Calculated properties

Within r2SCAN, rhombohedral Cr1 N2 Sc1 (R-3m, rhombohedral) is found to have an average volume per atom of 10 Å³ per atom.
Within r2SCAN, mullite-type Bi2Ga2Al2O9 is found to have a largest phonon frequency in the Brillouin zone of 947 1/cm, a frequency of the uppermost LO branch as q → 0 of 947 1/cm, an average phonon wavenumber of 384 1/cm, an equivalent Debye temperature for the first phonon frequency moment of 737 K, a width of the largest phonon bandgap of 76 1/cm and a zero-point energy (ZPE) of 71.5 meV per atom.
Within r2SCAN, monoclinic Dy2O2(SO4) (dysprosium oxysulfate) (C2/c, monoclinic) is found to have a per-axis rms displacement of Dy atoms from equilibrium at 298 K of 0.069 Å, a per-axis rms displacement of S atoms from equilibrium at 298 K of 0.068 Å and a per-axis rms displacement of O atoms from equilibrium at 298 K of 0.088 Å.
tetragonal Ca1 Ir1 Si3 (I4mm, tetragonal) was studied in PBEsol + SOC, where its Eliashberg coupling constant λ equals 0.55, its proportion of the total e-ph coupling strength λ carried by the three lowest-lying branches equals 35 %, its superconducting critical temperature T_c equals 2.3 K, its T_c^aniso equals 2.4 K, its superconducting transition temperature from the McMillan formula equals 2.7 K and its critical temperature T_c estimated with the Allen–Dynes equation equals 2.7 K. In the lab, it shows an electron–phonon coupling constant of 0.56 (noncentrosymmetric tetragonal, CeIrSi3 structure type, single crystal, by McMillan's formula, specific heat with McMillan inversion) and a superconducting temperature of 3.6 K (from the specific heat's onset, on a multiphase polycrystal).
monoclinic Be2 Mg1 Te3 (Cc, monoclinic) was studied in r²SCAN+rVV10, where its vibrational free energy F_vib at T = 50 K equals 43 meV per atom, its vibrational free energy F_vib at T = 100 K equals 39 meV per atom, its vibrational free energy F_vib at T = 200 K equals 21 meV per atom, its vibrational free energy F_vib at T = 298 K equals -6 meV per atom, its vibrational free energy F_vib at T = 600 K equals -129 meV per atom and its vibrational free energy F_vib at T = 1000 K equals -349 meV per atom.
LaOS (Cmce) was studied in r2SCAN, where its pressure coefficient of the highest-frequency mode equals 4.7 cm-1/GPa, its γ_i of the highest-frequency mode equals 0.86, its γ_min for phonon modes with ω ≥ 50 cm-1 equals 0.56 and its bulk modulus B equals 93 GPa.
Within r²SCAN+rVV10, CuAu-type InGaAs2 (300 K) is found to have a size of cubic forces relative to harmonic forces in per cent for classical thermal motion of 17, a percent 4-phonon contribution to τ⁻¹ of heat-carrying phonons of 12 and a coherences' conductivity κ_C as a percentage of total lattice thermal conductivity of 0.00.
Within r2SCAN, tetragonal Cu2 In1 Sc2 (P4/mbm, tetragonal) is found to have an axial strain ε_a (%) at a volume strain of 1% of 0.28 and a Δc/c (%) per 1% ΔV/V of 0.45.